Simulation summary

compound, space group, case, functional, remark, result, experimental value
O6PtSrW, P312, -, DFT (LDA), -, electron band mass 2.46 mₑ, -
D0a Cu3Ti, -, "ε_[010] = -3%, uniaxial", EAM (force field), -, atomic volume 13.2 A^3/atom, -
BiF4Fr2H2K, I4/mmm, -, PET-MAD-S 1.6 (machine-learned potential), -, "elastic stiffness constant C44 7.32 GPa; VRH Poisson's ratio 0.275; speed of sound (longitudinal, polycrystalline) 2.799 km/s; S-wave velocity of the polycrystalline material 1.559 km/s; Debye temperature from elastic constants 182.3 K", -
MgMnPt2, Pmmm, -, hybrid DFT (HSE06), -, bulk modulus B_0 147 GPa, -
Ge4MoZr, Cmmm, with the lattice vectors of WMoGe4, DFT-PBEsol, -, "density of states within about 0.2 eV of the Fermi energy 0.364 states/eV per atom; polarization-averaged intraband plasma energy 5.077 eV; bulk resistivity × MFP, directional mean 13.30 10⁻¹⁶ Ω m²", -
SrCa2NSb, P4/mmm, -, GAM, without LO-TO splitting, ω_max(Γ) 290 1/cm, -
NbV2N, C2/m, -, DFT (LDA), doubtful: it includes the strain energy of another functional's geometry, formation enthalpy -0.91 eV/atom, -
KLiSSe4, I-4, -, DFT-PBEsol, -, theoretical VBM–CBM gap 0.78 eV, -
double perovskite AlO6Sr2Ta, -, -, DFT-PBEsol, -, bulk modulus B_0 184 GPa, -
AsFrNa2S4, I-42m, -, LDA+SOC, doubtful, harmonic average of the effective mass of holes over crystal directions 1.263 mₑ, -
VNi2Si2, P4/mbm, -, DFT (LDA), doubtful: it includes the strain energy of another functional's geometry, formation enthalpy -0.51 eV/atom, -
ordered MgSn0.5Ge0.5As1.5P0.5, P1, -, DFT-PBEsol, doubtful, static relative permittivity 13.9, -
GeIrLa, P4/nmm, -, hybrid DFT (HSE06), doubtful, theoretical lowest direct band-gap energy E_dir 0.680 eV, -
ClCsNaO2, Cm, -, DFT-PBEsol, -, Debye temperature from elastic constants 178.1 K, -
HgMg5Se4Te2, P3m1, -, DFT (r2SCAN), -, lowest zone-centre optic mode frequency (negative when imaginary) 19.54 1/cm, -
Al5W, R32, "ε_[1-100] = +2.4%, uniaxial", DFT-PBEsol, without LO-TO splitting, ω_max(Γ) 404 1/cm, -
N4Ti3, C2/m, -, MACE-MPA-0 (machine-learned potential), -, "Hill-averaged shear modulus G_H 136.7 GPa; Hill Young's modulus E_H 335.8 GPa; VRH Poisson's ratio 0.228; speed of sound (longitudinal, polycrystalline) 9.396 km/s; S-wave velocity of the polycrystalline material 5.575 km/s; Debye temperature from elastic constants 832.4 K", -
ordered SnS0.5Te0.5Se, Cm, -, r2SCAN+D3(BJ), doubtful, harmonic average of the effective mass of holes over crystal directions 0.615 mₑ, -
As3Sc6Se2Te, C2/m, -, mBEEF, -, atomic volume 21.5 A^3/atom, -
TaCu5, P4/mmm, -, r2SCAN+SOC, -, density of states within about 0.2 eV of the Fermi energy 0.494 states/eV per atom, -
NV6, P-31m, -, optB88-vdW, -, atomic volume 12.4 A^3/atom, -
Ru, -, -, LDA (VWN), -, density of states within about 0.2 eV of the Fermi energy 0.784 states/eV per atom; average electron speed at the Fermi level 6.866 10⁵ m/s, -
ordered Cd0.5Hg0.5Te, R3m, -, DFT-PBEsol, -, atomic volume 34.3 A^3/atom, -
BrCl3PbSr, Pmm2, -, r2SCAN+rVV10, -, atomic volume 29.3 A^3/atom, -
NSbTi2, P63/mmc, -, DFT (r2SCAN), -, mass density 6.626 g/cm^3; mean nearest-neighbor separation 2.313 Å; cell parameter a 3.254 Å; cell length c 12.65 Å; average nearest-neighbor distance at the 6-coordinate Sb site 2.865 Å, -
ordered Ba0.5Sr0.5CaOTe, P3m1, (0001) plane strained biaxially by +1.2%, DFT (r2SCAN), -, lowest zone-centre optic mode frequency (negative when imaginary) 48.49 1/cm; direction-averaged optical dielectric constant 4.227; isotropically averaged refractive index n(λ → ∞) 2.056; optical birefringence (extraordinary minus ordinary) -0.021, -
Li2InAlSeS3, P1, +0.8% biaxial strain in the (001) plane, DFT-PBEsol, without LO-TO splitting, ω_max(Γ) 427 1/cm, -
Hf2CSn, R-3m, -, DFT (r2SCAN), -, ab-plane ρ × λ 9.438 10⁻¹⁶ Ω m²; ρ_0 × λ (∥ c) 28.72 10⁻¹⁶ Ω m², -
F4Ge, I-43m, -, r2SCAN+D3(BJ), -, atomic volume 15.1 A^3/atom, volume = 16.50 Å³/atom (diffraction)
Lu2MgO6Si, I4/m, -, SevenNet-0 (machine-learned potential), -, formation enthalpy -3.11 eV/atom, -
CdCu2Se2SiTe2, C2, -, MACE-MPA-0 (machine-learned potential), -, "Hill-averaged shear modulus G_H 19.31 GPa; Hill Young's modulus E_H 51.24 GPa; largest normal-mode wavenumber at the simulation cell's Brillouin-zone center 343.5 1/cm; VRH Poisson's ratio 0.327; speed of sound (longitudinal, polycrystalline) 3.718 km/s; S-wave velocity of the polycrystalline material 1.887 km/s", -
AsNb3P2, Fdd2, -, r2SCAN+SOC, -, formation enthalpy -0.99 eV/atom, -